{"compound": "chalcopyrite CuInTe2", "method": "B3LYP", "calculated energy band gap [eV]": 1.05, "experiment": "band gap 0.97 eV (chalcopyrite, single crystal, 1.1e+17 carriers per cm³, 300 K, n-type, annealed in In, optical absorption)"}
{"compound": "alpha-Al2O3", "space_group": "No. 167", "system": "using the r²SCAN-relaxed structure", "method": "G0W0 from PBE", "calculated smallest direct band-gap energy Eg,dir [eV]": 9.19, "experiment": "band gap 8.7 eV (hR10, ceramic, >99% purity)"}
{"compound": "orthorhombic BeSiN2", "space_group": "No. 33", "method": "rVV10", "lattice constant a [Å]": 5.015, "b lattice parameter [Å]": 5.792, "unit cell dimension c [Å]": 4.722, "experiment": "a = 4.977, b = 5.747, c = 4.674 Å (diffraction, on the paper's own axes)"}
{"compound": "cotunnite-type SnCl2", "space_group": "No. 62", "method": "HSE06, corrected for spin-orbit coupling", "calculated smallest direct band-gap energy Eg,dir [eV]": 4.00, "experiment": "band gap 3.9 eV"}
{"compound": "alpha-GeS", "system": "structure from r2SCAN with the rVV10 vdW correction", "method": "G0W0 from r2SCAN", "calculated smallest direct band-gap energy Eg,dir [eV]": 1.86, "experiment": "smallest direct gap 1.6 eV (single crystal, room-temperature absorption)"}
{"compound": "Cs2Cd3Te4", "space_group": "No. 72", "system": "structure from r2SCAN with the rVV10 vdW correction", "method": "PBE0", "calculated energy band gap [eV]": 3.12, "experiment": "band gap 2.45 eV (direct)"}
{"compound": "Mn3Sn", "space_group": "No. 194", "method": "BLYP", "total magnetic moment per atom [Bohr magnetons per atom]": 0.53}
{"compound": "EuF2", "space_group": "Fm-3m", "method": "r2SCANh", "orientation-averaged shear modulus G [GPa]": 33.8, "isotropic Young's modulus [GPa]": 88.4, "ν (polycrystalline)": 0.308, "elastic stiffness coefficient c11 [GPa]": 125, "elastic stiffness coefficient c12 [GPa]": 52.7, "elastic stiffness coefficient c13 [GPa]": 52.7, "experiment": "shear modulus 30.79 GPa (fluorite, single crystal, 300 K, Hill average of single-crystal constants, ultrasonic pulse), Poisson's ratio 0.294 (fluorite, single crystal, 300 K, Hill average of single-crystal constants, ultrasonic pulse), C11 107.4 GPa (fluorite, single crystal, 300 K, ultrasonic), C12 43.4 GPa (fluorite, single crystal, 300 K, ultrasonic)"}
{"compound": "HfAg", "space_group": "No. 129", "method": "revPBE", "mean atomic volume [Å³ per atom]": 20.1}
{"compound": "tetragonal spinel LiZnNbO4", "method": "PBE+D3", "mean atomic volume [Å³ per atom]": 11.1, "experiment": "volume 11.09 Å³/atom (diffraction)"}
{"compound": "KVO3", "space_group": "No. 57", "method": "PBE+U", "formation energy per atom [eV atom⁻¹]": -2.44, "experiment": "formation enthalpy -1170 kJ/mol (orthorhombic)"}
{"compound": "rock-salt InTe", "method": "PBE+D3", "remark": "without LO-TO splitting", "top zone-centre optical mode [1/cm]": 91}
{"compound": "rutile-type MnF2", "method": "r2SCAN+U", "calculated smallest direct band-gap energy Eg,dir [eV]": 3.69, "experiment": "band gap 9.0 eV (rutile)"}
{"compound": "CsYZnSe3", "space_group": "Cmcm", "method": "rev-vdW-DF2", "mean atomic volume [Å³ per atom]": 29.7, "experiment": "volume 29.82 Å³/atom (153 K, diffraction)"}
{"compound": "SrGe2", "space_group": "P-3m1", "method": "rVV10", "formation energy per atom [eV atom⁻¹]": -0.52}
{"compound": "OsO4", "space_group": "No. 15", "method": "B3LYP", "remark": "it relaxed far from the starting structure", "lattice constant a [Å]": 10.199, "b lattice parameter [Å]": 6.489, "unit cell dimension c [Å]": 8.733, "unit cell parameter beta [°]": 113.41}